Calculated properties

| Compound | Space group | Case | Theory | Remark | Result | lab value |
|---|---|---|---|---|---|---|
| PbAu₂Ca₂ | No. 127 | - | DFT-LDA | - | volume per atom 23.3 A^3/atom | volume 24.72 Å³/atom (293 K, diffraction) |
| TiTaAl4 | Amm2 | Fe substituting for Al (site 3 of 4), 1 in 24 | DFT (PBE) | - | energy of substitution 0.04 eV | - |
| Ta₈C₅ | No. 166 | neutral Ta-site vacancy (3-fold site), 26-atom simulation cell, Ta-rich chemical potentials | BLYP | doubtful: it includes the strain energy of another functional's geometry | formation enthalpy 2.07 eV | - |
| NiPt | R-3m | (11-20) surface, 8.1 Å film | DFT (PBE) | - | work function Φ 4.95 eV | - |
| PbZnPdRu | No. 99 | (110) surface plane, film thickness 9.1 Å | DFT (PBEsol) | - | work function Φ 4.43 eV | - |
| monoclinic Ga₂O₃ | - | - | PBE0@PBE | - | theoretical lowest direct band-gap energy E_dir 4.420 eV | smallest direct gap 4.9 eV (β, ARPES) |
| VTiSi₄ | No. 38 | (010) surface plane, film thickness 5.2 Å | PW91 | doubtful: it includes the strain energy of another functional's geometry | specific surface energy 1.83 J/m^2 | - |
| ordered Zr₀.₅Ti₀.₅Si | No. 6 | substitutional Ta impurity at the Ti site (site 3 of 4), 12.5% Ta doping | DFT (PBEsol) | - | unit-cell edge length a 5.138 Å; b 3.706 Å; lattice parameter c 13.41 Å; average distance from the dopant site to its 7 nearest neighbors 2.695 Å; per-atom volume change ΔV/V_0 -0.018 % | - |
| galena (PbS) | Fm-3m | neutral Pb-on-S antisite, 54-atom cell, S-rich | DFT (PBEsol) | doubtful | formation enthalpy 4.29 eV | - |
| tetragonal WSi2 | I4/mmm | neutral B interstitial, 27-atom cell | DFT (PBE) | - | D(E) averaged from about 0.4 eV below to about 0.4 eV above E_F 0.223 states/eV per atom | - |
| Zn₆Te₅Se | No. 157 | substitutional In impurity at the Zn site (site 3 of 3), 5.56% In doping | DFT (r2SCAN) | doubtful: the cell may not be fully relaxed | average distance from the dopant site to its 4 nearest neighbors 2.835 Å | - |
| orthorhombic tridymite (SiO₂) | No. 20 | (110) surface plane, film thickness 13.1 Å | HSE06@PBE | - | conduction band minimum below the vacuum level 4.44 eV | SiO2 (phase not stated): electron affinity 0.9 eV |